Simulation summary

| Compound | Symmetry | Case | Functional | Volume [Å³/atom] | experiment |
|---|---|---|---|---|---|
| platinum germanide (PtGe) | F$\bar{4}$3m, cubic | - | DFT (PBEsol) | 21.9 | PtGe (Pnma): volume 16.08 Å³/atom (diffraction) |
| Pb5S3Se2 | R-3m | - | DFT (PBEsol) | 26.8 | - |
| klockmannite CuSe | - | pressurized to 5 GPa | PET-OMAD-S (machine-learned potential) | 18.3 | CuSe (P63/mmc) at ambient pressure: volume 19.31 Å³/atom (diffraction) |
| TaNbMo2 | P2/m | - | WC | 16.5 | - |
| C$_{5}$GeSi$_{4}$ | R3m, rhombohedral | - | GFN1-xTB (tight binding) | 11.5 | - |
| zinc blende CW | - | - | DFT (LDA) | 12.5 | CW (P-6m2): volume 10.38 Å³/atom (300 K, diffraction) |
| Mo2Se3Te | P3m1 | +0.75% uniaxial strain along [0001] | PET-MAD-S 1.6+D3(BJ) (machine-learned potential) | 21.9 | - |
| Li2BiAsO6 | P4/m | at 6 GPa | DFT (PBE) | 11.0 | - |
| indium gallium aluminum nitride (In$_{2}$GaAlN$_{4}$) | P3m1, trigonal | - | GFN1-xTB (tight binding) | 14.9 | - |
| strontium aluminum arsenide (Sr$_{3}$AlAs$_{3}$) | Cmce, orthorhombic | -3% uniaxial deformation along [100] | DFT (PBE) | 28.8 | unstrained Sr3AlAs3 (Cmce): volume 28.48 Å³/atom (200 K, diffraction) |
| CNNbZr | P4mm, tetragonal | 17% unlike-species pairs, P4mm ordering | PET-OMAD-S (machine-learned potential) | 11.5 | - |
| CGe$_{8}$Si$_{7}$ | Cm, monoclinic | pressurized to 4 GPa | MACE-MPA-0 (machine-learned potential) | 19.4 | - |
| intermetallic CaPd$_{2}$Cd | Fm$\bar{3}$m, cubic | - | DFT (PBEsol) | 18.4 | - |
| cubic perovskite O$_{3}$PbTi | - | pressurized to 3 GPa | RPBE | 12.6 | O3PbTi (P4mm) at ambient pressure: volume 12.67 Å³/atom (158 K, diffraction) |
| magnesium gallium oxide (MgGa$_{2}$O$_{4}$) | I4/mmm, tetragonal | - | DFT (PBEsol) | 10.6 | - |
| C$_{3}$Ge$_{4}$Si$_{7}$ | Imm2, orthorhombic | pressurized to 10 GPa | DFT (LDA) | 14.3 | - |
| HfN | P63mc | - | DFT (LDA) | 14.1 | HfN (Fm-3m): volume 11.53 Å³/atom (diffraction) |
| PbC3 | P-4m2 | - | PET-OMAD-S (machine-learned potential) | 11.7 | - |
| InAl4BN6 | P3m1 | - | PET-OMat-S (machine-learned potential) | 10.7 | - |
| intermetallic Ti$_{5}$Ga$_{4}$ | P6$_{3}$/mcm, hexagonal | under biaxial strain of -2.4% in the (0001) plane | DFT (r2SCAN) | 15.4 | unstrained Ti5Ga4 (P63/mcm): volume 16.21 Å³/atom (diffraction) |
| Ti2TaAlC2 | P63/mmc | -1.2% biaxial strain in the (0001) plane | DFT (PBEsol) | 12.5 | - |
| intermetallic LiAg$_{7}$ | Fm$\bar{3}$m, cubic | -1.6% uniaxial deformation along [110] | GFN1-xTB (tight binding) | 18.3 | - |
| tantalum niobium nitride (TaNb$_{3}$N$_{4}$) | Pmm2, orthorhombic | - | PET-OMat-S (machine-learned potential) | 11.1 | - |
| body-centered cubic Rb | - | +1% uniaxial deformation along [001] | DFT (PBEsol) | 85.1 | unstrained Rb (Im-3m): volume 88.70 Å³/atom (90 K, diffraction) |